PBE gives a (101) slab of Zr2Ni (space group I4/mcm) (4.0 Å film) (remark: doubtful: it includes the strain energy of another functional's geometry) a surface formation energy of 1.71 J m⁻². PBE gives W substituting for Ti in Hf3TiC4 (space group Pmmm) (1 in 4) a DOS near E_F (about ±0.4 eV) of 0.194 states/eV per atom. PBE predicts that GeCSi10 (space group Cm) has an enthalpy of formation of 0.14 eV/atom. GLLB-SC predicts that an isolated sheet of paraguanajuatite (Bi2Se3) (3 layers) has a calculated E_g^dir of 0.882 eV. In experiments on Bi2Se3 (tetradymite-type, 6 quintuple layers, R-3m), the optical gap is 0.5 eV (few layers, film, 6 layers, optical absorption). LDA gives a sheet of SnGeS4 (space group P2/m) (1 layer) (remark: doubtful: it includes the strain energy of another functional's geometry) an enthalpy of formation of -0.38 eV/atom. PET-OMAD-S (machine-learned potential) predicts that SrZn2As2 (space group P-3m1) has a mean atomic volume of 21.8 Å³ per atom. PBE gives the (110) surface of FeTi2S2Se2 (space group C2/m) (9.7 Å film) (remark: doubtful) a density of states at the Fermi level of 0.822 states/eV per atom. PBEsol predicts that a (010) slab of delta-Ni2Si (3.7 Å film) has a mean NN distance of 2.336 angstrom, a film thickness measured between the outermost atomic centers of 2.307 angstrom and a minimum atomic pair distance r_min of 2.288 angstrom. LDA gives the point defect Mg_i[0] in MgSc (space group R-3m) (32-atom cell) a DOS near E_F (about ±0.4 eV) of 1.050 states/eV per atom. PBEsol gives a film, in (110) orientation, of MnCoPtNi (about 8 Å thick (on the ordered crystal's own axes), with W for the outermost Mn) a magnetic moment per atom of 0.78 Bohr magnetons per atom. vdW-DF-cx gives AgCrS2 (space group R3m) a largest local magnetic moment (spin contribution) of 2.957 Bohr magnetons. As measured, it has an ordered moment of 2.66 μB (for Cr, at 1.5 K, by neutron diffraction, on a powder). PET-OMat-S (machine-learned potential) predicts that the (100) surface of YNi2B2C (space group I4/mmm) (5.3 Å film) has a surface formation energy of 2.06 J m⁻². PET-MAD-S 1.6+D3(BJ) (machine-learned potential) gives BiSbSeTe2 (space group C2/m) an isotropic shear modulus μ (Hill approximation) of 19.88 GPa and a VRH Young's modulus of 50.09 GPa. r2SCAN predicts that Fe6Co5Ni (space group Cmmm) has an enthalpy of formation of -0.18 eV/atom. LDA gives a sheet of H4FeMnO4 (space group P2/m) (1 layer) (remark: not the ground state) a largest local magnetic moment (spin contribution) of 4.108 Bohr magnetons. HSEsol gives the point defect Sb_Ge in GeSi2N4 (space group Cc) (1 in 4) a calculated widest DOS gap near the Fermi level E_F of 1.856 eV, a calculated energy gap between occupied and unoccupied states of 0.832 eV, a total magnetization of the cell of 0.996 Bohr magnetons and a largest local magnetic moment (spin contribution) of 0.196 Bohr magnetons. HSEsol gives a (010) slab of InTe (space group C2/m) (4.5 Å film) an E_vac − E_VBM of 5.50 eV. PBEsol gives the point defect In_Ge (4-fold site) in BaZrAl4Ge4 (space group P2/m) (25% In) a DOS near E_F (about ±0.4 eV) of 0.425 states/eV per atom. LDA gives the (010) surface of CdHgZnTe3 (space group Imm2) (4.6 Å film) a conduction band minimum below the vacuum level of 3.98 eV. HSE06@PBE gives a neutral O vacancy (next to 2 Ge and 1 Sn) in SnGeO4 (space group P2/c) (24-atom cell) a calculated widest DOS gap near the Fermi level E_F of 2.456 eV and a calculated energy gap between occupied and unoccupied states of 2.456 eV. PBEsol gives a (110) slab of BeCo2Si (space group Fm-3m) (5.6 Å film) a DOS near E_F (about ±0.2 eV) of 0.705 states/eV per atom. PBEsol predicts that the point defect Ti_Mo in ordered W0.5Mo0.5N (space group P3m1) (1 in 9) has a substitution energy of -1.97 eV. PBEsol gives a (100) slab of GeSi2 (space group C2/m) (5.8 Å film, hydrogen-capped) a conduction band minimum below the vacuum level of 3.42 eV. PBEsol predicts that B2 GaCo (space group Pm-3m) has a calculated E_gap of 0.00 eV. PBE predicts that the point defect V_N[0] (site 1 of 4) in ordered Ga0.5Al0.5N (space group Cm) (under -3.6% of biaxial strain in the (100) plane ({0001} on the underlying hexagonal axes), 32-atom cell, from the pure elements) has a defect formation enthalpy ΔH_f of 4.18 eV. LDA gives a film, in (111) orientation, of Sc3Al (about 10 Å thick, with Zr for the outermost Sc) an electron work function of 4.24 eV. PET-OMat-S (machine-learned potential) predicts that the point defect v_Se[0] (site 1 of 4) in ZrVSe4 (space group Pc) (24-atom cell, from the pure elements) has a defect formation enthalpy ΔH_f of 1.31 eV. r2SCAN gives a (0001) slab of β-Sn3N4 (8.7 Å film) a surface formation energy of 1.83 J m⁻². PW91 gives Al3GaAs4 (space group P-43m) a mean atomic volume of 23.6 Å³ per atom. PBE+D3 gives the point defect V_Al[0] (site 2 of 3) in ordered In0.5Al1.5O3 (space group R3) (40-atom cell) a total magnetization of the cell of 3 Bohr magnetons and a largest local magnetic moment (spin contribution) of 0.372 Bohr magnetons. PBEsol gives a neutral K interstitial in K2NaGaP2 (space group C2/c) (24-atom cell) (remark: doubtful: the moment doesn't fit the electron count, so bands are partly filled on this k-mesh) a calculated widest DOS gap near the Fermi level E_F of 1.212 eV and a calculated energy gap between occupied and unoccupied states of 0.000 eV. LDA predicts that the point defect V_Zr[0] in tetragonal ZrO2 (24-atom cell) has an average nearest-neighbor outward relaxation at the defect site of 0.100 angstrom and a largest displacement magnitude among host-lattice atoms of 0.224 angstrom.